Simulation summary

ordered TaMo0.5W0.5SiC3 (Cm), +2.4% biaxial (001) strain at constant perpendicular cell length
functional: vdW-DF-cx
density of states N(E) averaged over approximately E_F ± 0.4 eV: 0.445 states/eV per atom

MoLi2F6 (P312), (0001)-plane biaxial strain: -1.5%
functional: OFR2
total magnetic moment per atom: 0.22 Bohr magnetons per atom

MoPt2Se3Te3 (Cm)
functional: rev-vdW-DF2
formation energy from the elements: -0.20 eV/atom

ZrSe3 (P21/m), uniaxially strained by +1.6% along [001]
functional: HSE06+D3
longest center-to-vertex distance in the Zr coordination polyhedron: 2.870 Å
mean strain normal to the load axis: -0.198 %

CoAu2GeS4 (Pmn21), spin-restricted
functional: DFT (PBEsol)
density of states N(E) averaged over approximately E_F ± 0.4 eV: 0.634 states/eV per atom
energy relative to the ferromagnetically initialized state: 59.86 meV per Co atom

ZnTe (P6422), (11-20)-plane biaxial strain: -1.2%
functional: HSE06 hybrid DFT
atomic volume: 25.7 Å³/atom
experimental value: unstrained ZnTe (F-43m): volume = 28.22 Å³/atom (diffraction)

BiN2F5 (Immm)
functional: G0W0+BSE
lowest direct exciton binding energy: 3.677 eV
first bright exciton energy E_X: 4.325 eV
refractive index n at 589 nm with electron-hole interaction: 1.434

PtNiFe6N2 (I4/mmm)
functional: r2SCAN meta-GGA
atomic volume: 11.1 Å³/atom

Co2RuMgC (P4/mmm), (001)-plane biaxial strain: +3%
functional: r2SCAN meta-GGA
remark: doubtful: the cell isn't fully relaxed
density of states N(E) averaged over approximately E_F ± 0.2 eV: 0.692 states/eV per atom
near-E_F spin polarization: -66.57 %
largest atomic spin magnetic moment: 1.334 Bohr magnetons
orbital moment m_orb of the most strongly magnetic element: 0.056 Bohr magnetons
strain energy per atom: 25.14 meV per atom
⟨σ_∥⟩ (tension positive): 10.81 GPa

Nb6FeSn2 (P-62m)
functional: HSE06 hybrid DFT
atomic volume: 17.9 Å³/atom

MgSc4Al5 (P4/mmm), +3% biaxial strain in the (001) plane, other dimensions held
functional: r2SCAN meta-GGA
mean nearest-neighbour distance: 2.981 Å
shortest Mg–neighbor distance in the first coordination shell: 2.940 Å
longest center-to-vertex distance in the Mg coordination polyhedron: 3.286 Å

C6Cl4BrNO (P21)
functional: r²SCAN+D3(BJ)-ATM
remark: without LO-TO splitting
top zone-centre optical mode: 1584 cm-1

TiCa4N4 (P-1)
functional: DFT (PBEsol)
calculated direct band gap: 1.683 eV

AgBaSbO4 (P-42c)
functional: SevenNet-0+D3(BJ) (machine-learned potential)
lowest optical phonon frequency at Γ (imaginary shown as negative): 17.29 cm-1

NiMnN2 (I-42d)
functional: PET-OMat-S (machine-learned potential)
bulk modulus K: 229 GPa

MoZr2Ge2 (P4/mbm), same cell size and shape as Ti2MoGe2
functional: HSE06 hybrid DFT
calculated energy gap: 0.00 eV

Al3Fe2RhZr3 (P-62m)
functional: HSE06 hybrid DFT
remark: without LO-TO splitting
top zone-centre optical mode: 350 cm-1

ordered Mg0.125Zn0.875S0.875Se0.125 (P3m1)
functional: DFT (PBEsol)
calculated direct band gap: 1.647 eV

Mo3Ta5 (P4/mmm)
functional: HSE06 hybrid DFT
calculated energy gap: 0.00 eV

wurtz-stannite GaCd2AgS4
functional: DFT (PBEsol)
hole effective mass m_h* harmonically averaged over directions: 0.371 m_0

Hf2Si (P-62m)
functional: TPSS
density of states N(E) averaged over approximately E_F ± 0.2 eV: 0.417 states/eV per atom

Mg4Cd2S5Se (P3m1)
functional: r2SCAN meta-GGA
calculated density: 3.223 g/cm³
mean nearest-neighbour distance: 2.484 Å
unit-cell parameter a: 4.085 Å
lattice parameter c: 20.02 Å
⟨d⟩ from the Mg site to its 4 NNs: 2.476 Å

Ga2Ba3Ge2 (Immm), (001)-plane biaxial strain: +2.4%
functional: DFT (PBEsol)
calculated energy gap: 0.00 eV

GeBr2 (P-3m1)
functional: DFT-LDA
G_Hill: 11.46 GPa
aggregate Young's modulus Y (VRH): 29.32 GPa
elastic stiffness constant C11: 51.21 GPa
elastic stiffness constant C12: 15.73 GPa
elastic stiffness constant C13: 12.38 GPa

TaSiNi12Ga2 (I4/mmm)
functional: MACE-MPA-0 (machine-learned potential)
formation energy from the elements: -0.35 eV/atom

NiIr3Si2 (Fmmm)
functional: MACE-MPA-0 (machine-learned potential)
atomic volume: 14.5 Å³/atom

Pd4AuLu (F-43m)
functional: PET-OMat-S (machine-learned potential)
formation energy from the elements: -0.58 eV/atom

MoZrHfSe6 (R3)
functional: TPSS
calculated energy gap: 0.00 eV

Co2B (Fddd), spin-restricted
functional: r2SCAN meta-GGA
density of states N(E) averaged over approximately E_F ± 0.4 eV: 1.442 states/eV per atom
energy relative to the ferromagnetically initialized state: 250.7 meV per Co atom

NbHfAgC (P2/m)
functional: MACE-MPA-0 (machine-learned potential)
G_Hill: 54.31 GPa
aggregate Young's modulus Y (VRH): 141.4 GPa
isotropic Poisson ratio (VRH): 0.302
polycrystalline P-wave velocity: 4.350 km s⁻¹
transverse sound velocity v_t of the polycrystalline aggregate: 2.317 km s⁻¹
θ_D from elastic constants: 305.5 K

Y2NiIn (P21/m)
functional: DFT (PBEsol)
atomic volume: 22.2 Å³/atom

AgMn2Ta3 (P4/mmm), same cell size and shape as Hf3Mn2Ag
functional: r2SCAN meta-GGA
density of states N(E) averaged over approximately E_F ± 0.2 eV: 0.796 states/eV per atom